Task: estimate the SevenNet-l3i5 (machine-learned potential) result for CsCl-type LiAu (Pm-3m).
Answer: ΔE_f -0.54 eV per atom

Task: estimate the DFT (PBEsol) result for L10 TiGa (P4/mmm).
Answer: electronic density of states near the Fermi level (within about 0.2 eV) 0.685 states/eV per atom and mean magnitude of the group velocity on the Fermi surface 4.261 10⁵ m/s

Q: What does DFT (LDA) give for V2S3Se (P-6m2, No. 187) (+1.5% biaxial strain in the (0001) plane)?
A: The electronic density of states near the Fermi level (within about 0.4 eV) is 0.683 states/eV per atom, the spin polarization near the Fermi level is -9.33 % and the largest atomic spin magnetic moment is 0.541 μB.

Task: estimate the DFT (PBE) result for BaSrTi2O6 (Amm2) (+3% biaxial strain in the (001) plane, other dimensions held).
Answer: mean distance to the closest neighbouring atom 2.096 Å, shortest Ba nearest-neighbour distance 2.822 Å and distance from Ba to its farthest first-shell neighbor 2.991 Å

Q: What does DFT (PBEsol) give for YFe5 (P6/mmm, No. 191) (-3% biaxial strain in the (0001) plane)?
A: The cell volume per atom is 12.9 A^3/atom.
Experiment gives unstrained YFe5 (P6/mmm) a volume of 13.90 Å³/atom (diffraction).

Task: estimate the DFT (PBEsol) result for InGa (C2/m).
Answer: minimum distance from Ga to any other atom 2.961 Å

Q: What does DFT (PBEsol) give for Ba2ZnTeO6 (Fm-3m, No. 225) (+2% biaxial strain in the (001) plane) (remark: without LO-TO splitting)?
A: The highest phonon wavenumber at q = 0 (without LO–TO splitting) is 672 1/cm.

Task: estimate the BLYP result for CoVSe4 (Cmmm, No. 65) (at 2.5 GPa).
Answer: cell volume per atom 20.9 A^3/atom

Q: What does DFT (PBEsol) give for lutetium tantalate (LuTaO4) (P-4m2, No. 115)?
A: The cell volume per atom is 11.0 A^3/atom.
In the lab, LuTaO4 (P2/c) shows a volume of 11.92 Å³/atom (diffraction).

Q: What does DFT (PBEsol) give for Ga3AlSb4 (Cm, No. 8) (Cm order with 46% unlike pairs)?
A: The configurational energy (Pm ordering taken as zero) is 0.181 meV atom⁻¹.

Q: What does WC give for TaNbSe5 (I4mm) (at 6 GPa)?
A: The electronic density of states near the Fermi level (within about 0.2 eV) is 0.704 states/eV per atom.

Q: What does DFT (PBE) give for delafossite silver aluminate (R-3m, No. 166)?
A: The C33 is 442.1 GPa, the C44 is 20.51 GPa and the VRH Poisson's ratio is 0.325.

Q: What does PBE+D3(BJ) give for SnCuO2 (P4mm)?
A: The mean distance to the closest neighbouring atom is 2.032 Å, the unit cell dimension a is 3.848 Å and the average of the 4 shortest interatomic distances from the Cu site is 1.955 Å.

Q: What does SCAN give for As3N5 (Imm2, No. 44)?
A: The calculated E_g is 1.43 eV.

Q: What does DFT (PBEsol) give for rocksalt lanthanum bismuthide (on the lattice of LaSb) (remark: without LO-TO splitting)?
A: The highest phonon wavenumber at q = 0 (without LO–TO splitting) is 120 1/cm.

Q: What does DFT (LDA) give for Sc2YN3 (Immm, No. 71)?
A: The ΔE_f is -2.44 eV per atom.

Q: What does MACE-MPA-0 (machine-learned potential) give for CuBiO2 (P3m1, No. 156)?
A: The cell volume per atom is 16.4 A^3/atom.

Task: estimate the PBE0@PBE result for Nb2O5 (P2/m).
Answer: calculated E_g (direct) 4.974 eV
Experimentally, Nb2O5 (orthorhombic, Pbam) has a band gap of 3.5 eV.

Q: What does DFT (PBE) give for rocksalt lithium hydride (+2% uniaxial strain along [111]) (remark: without LO-TO splitting)?
A: The highest phonon wavenumber at q = 0 (without LO–TO splitting) is 571 1/cm.
Experiment gives unstrained LiH (Fm-3m) a highest zone-centre phonon of 592 cm⁻¹ (zone-centre TO phonon).

Q: What does DFT (PBEsol) give for MgZn5P (P4/mmm) (on the lattice of MgPd5P)?
A: The calculated E_g is 0.00 eV.

Q: What does MACE-MPA-0 (machine-learned potential) give for ZnCdTa2O7 (Imma, No. 74)?
A: The cell volume per atom is 12.9 A^3/atom.

Task: estimate the PET-MAD-S 1.6 (machine-learned potential) result for In2Al2PBi3 (Pmm2) (+0.75% shear strain between [001] and [100]).
Answer: elastic strain energy 0.125 meV atom⁻¹ and τ 0.191 GPa

Task: estimate the DFT (LDA) result for In4GaAs5 (Imm2, No. 44) (on the lattice of In4GaP5).
Answer: calculated E_g 0.22 eV
In the lab, In0.8Ga0.2As (alloy, zinc blende, F-43m) shows a band gap of 0.56 eV (film, 77 K, photoluminescence).

Task: estimate the DFT (PBEsol) result for a two-dimensional crystal of V2MoReS8 (+3% uniaxial strain in its plane, at right angles to a shortest lattice vector).
Answer: E_vac − E_F 5.87 eV

Task: estimate the DFT (LDA) result for Nb2W2Mo (C2/m) (-2% biaxial strain in the (001) plane).
Answer: unit cell dimension a 12.80 Å, unit cell dimension b 4.398 Å, c 2.821 Å, density ρ 13.71 g/cm³, mean distance to the closest neighbouring atom 2.658 Å and shortest Mo nearest-neighbour distance 2.673 Å

Q: What does DFT (PBE) give for Rb2PbPBr (Cmmm, No. 65)?
A: The cell volume per atom is 40.6 A^3/atom.

Task: estimate the DFT (PBEsol) result for wurtzite zinc sulphide (-2% uniaxial strain along [11-20]).
Answer: lowest optical-branch frequency at the BZ center (negative for an imaginary mode) 69.86 1/cm and ε_∞ (isotropic average) 6.002
In experiments on unstrained ZnS (phase not stated), the electronic permittivity is 5.13.

Task: estimate the LAK result for BiGaO3 (P63/mmc, No. 194).
Answer: hole effective mass (harmonic mean over directions) 1.262 mₑ

Q: What does PET-OMat-S (machine-learned potential) give for CoGe2TeO6 (Fm-3m, No. 225)?
A: The lowest optical-branch frequency at the BZ center (negative for an imaginary mode) is -251.8 1/cm.

Q: What does DFT (PBE) give for LiAg3Cl4 (P-43m, No. 215)?
A: The ΔE_f is -0.82 eV per atom.

Q: What does DFT (LDA) give for PbSiC2 (P3m1, No. 156) (-1.5% biaxial strain in the (10-10) plane)?
A: The lowest optical-branch frequency at the BZ center (negative for an imaginary mode) is 135.4 1/cm.

Q: What does MACE-MPA-0 (machine-learned potential) give for Ca3In2As4 (Pnnm) (-3% biaxial strain in the (010) plane)?
A: The elastic strain energy is 14.35 meV atom⁻¹ and the mean in-plane stress σ_∥ (positive = tensile) is -3.011 GPa.